Calculated properties

compound & symmetry & case & theory & result & measured \\
\hline
monoclinic intermetallic Co$_3$Fe & C2/m & +2.4% biaxial strain in the (001) plane & PBEsol & lattice constant a 8.368 Å; b lattice parameter 2.526 Å; c lattice constant 4.183 Å; density ρ 8.942 g/cm³; mean nearest-neighbour (NN) spacing 2.430 Å; minimum distance from Co to its nearest neighbors 2.417 Å & - \\
monoclinic intermetallic TaWMo$_2$ & P2/m & -2% biaxial strain in the (001) plane & PBE & lattice constant a 2.731 Å; b lattice parameter 4.415 Å; c lattice constant 5.410 Å; density ρ 14.36 g/cm³; mean nearest-neighbour (NN) spacing 2.724 Å; minimum distance from W to its nearest neighbors 2.722 Å & - \\
tetragonal hafnium zirconium oxide (HfZr$_3$O$_8$) & P-4m2 & +0.8% uniaxial strain along [110] & r2SCAN & lattice constant a 3.603 Å; c lattice constant 10.41 Å; density ρ 7.125 g/cm³; mean nearest-neighbour (NN) spacing 2.073 Å; minimum distance from Zr to its nearest neighbors 2.076 Å; longest Zr bond length in the first coordination shell 2.077 Å & - \\
orthorhombic intermetallic AgAl & Cmmm & - & PBEsol & lattice constant a 2.870 Å; b lattice parameter 5.010 Å; c lattice constant 4.567 Å; density ρ 6.819 g/cm³; mean nearest-neighbour (NN) spacing 2.697 Å & - \\
CaCu5-type Co$_5$La & - & - & PBE & lattice constant a 5.036 Å; c lattice constant 3.957 Å; density ρ 8.285 g/cm³; mean nearest-neighbour (NN) spacing 2.530 Å & a = 5.11, c = 3.97 Å, density = 8.03 g/cm³ (approximate) \\
monoclinic Hg$_4$Se$_3$Te$_3$Zn$_2$ & Pm & +1% biaxial strain in the (100) plane & PBEsol & lattice constant a 7.468 Å; b lattice parameter 4.401 Å; c lattice constant 10.83 Å; density ρ 7.247 g/cm³; mean nearest-neighbour (NN) spacing 2.615 Å; minimum distance from Zn to its nearest neighbors 2.473 Å & - \\
Si4C3Ge & P3m1 & - & rev-vdW-DF2 & lattice constant a 3.044 Å; c lattice constant 13.35 Å; density ρ 3.425 g/cm³; mean nearest-neighbour (NN) spacing 1.956 Å & - \\
tetragonal intermetallic Sm$_4$Co$_3$Hg$_8$Ga$_8$ & P4/mmm & - & PBE & lattice constant a 6.279 Å; c lattice constant 12.11 Å & - \\